Computed values

Q: What does WC give for Al4P2BiAs (space group I-4)?
A: The volume is 24 Å³/atom.

Task: estimate the DFT (PBEsol) result for BaTiPt (space group P4/nmm).
Answer: volume 25 Å³/atom

Task: estimate the HSE06 hybrid DFT result for CaHgI2 (space group R-3m).
Answer: volume 48 Å³/atom

Q: What does rVV10 give for Ta2W2MoS10 (space group Cm)?
A: The volume is 19 Å³/atom.

Task: estimate the r2SCAN+D3(BJ) result for HfSeTe (space group Cm).
Answer: volume 28 Å³/atom

Q: What does r2SCAN meta-GGA give for Zn5In2Te6Se2 (space group Cm)?
A: The volume is 30 Å³/atom.

Task: estimate the r2SCAN meta-GGA result for NaRhSe2 (space group R-3m).
Answer: volume 20 Å³/atom

Q: What does SCAN give for Be6NiO8 (space group Fm-3m)?
A: The volume is 7 Å³/atom.

Task: estimate the r2SCAN meta-GGA result for NbWMo4 (space group Cmm2).
Answer: volume 16 Å³/atom

Task: estimate the MACE-MPA-0+D3(BJ) (machine-learned potential) result for ordered Zr0.5Ti0.5NiGe (space group P-4m2).
Answer: volume 16 Å³/atom

Task: estimate the r2SCAN meta-GGA result for SrCa3Pt2Pd (space group R3m).
Answer: volume 25 Å³/atom

Q: What does DFT (PBEsol) give for Hf2FeCoNi5 (space group P-1)?
A: The volume is 12 Å³/atom.

Task: estimate the r2SCAN+D3(BJ) result for ZrVSnSe6 (space group Cm).
Answer: volume 24 Å³/atom

Task: estimate the r2SCAN meta-GGA result for V4Al3 (space group I4/mmm).
Answer: volume 14 Å³/atom

In the lab, Sb2SeTe2 (R-3m) shows a volume of 30.32 Å³/atom (302 K, diffraction).
Q: What does HSE06+D3 give for Sb2SeTe2 (space group C2/m)?
A: The volume is 31 Å³/atom.

Task: estimate the r2SCAN+D3(BJ) result for AsP3Se6 (space group Cm).
Answer: volume 23 Å³/atom

Task: estimate the r2SCAN meta-GGA result for ordered Zn2MgIn0.25Ga0.75 (space group P-1).
Answer: volume 17 Å³/atom

Task: estimate the DFT (PBEsol) result for TbAgTe2 (space group P-421m) (remark: not the ground state).
Answer: volume 28 Å³/atom

Task: estimate the PET-OMat-S (machine-learned potential) result for Ca2Pd2Zn (space group C2/m).
Answer: volume 22 Å³/atom

Task: estimate the DFT-LDA result for Ca2TeCl2 (space group P-3m1).
Answer: volume 26 Å³/atom

When AgAlSe2 (I-42d) is measured, the volume is 23.83 Å³/atom (diffraction).
Q: What does PET-OMat-S (machine-learned potential) give for chalcopyrite AgAlSe2 (space group I-42d)?
A: The volume is 25 Å³/atom.

Q: What does MACE-MPA-0 (machine-learned potential) give for ordered Cu2Si0.5Ge0.5Se3 (space group Cm)?
A: The volume is 22 Å³/atom.

Task: estimate the DFT (PBEsol) result for ordered Ta0.5Nb0.5Co2 (space group Cmc21).
Answer: volume 12 Å³/atom

Q: What does r2SCAN meta-GGA give for CsLaTe2 (space group R3m)?
A: The volume is 44 Å³/atom.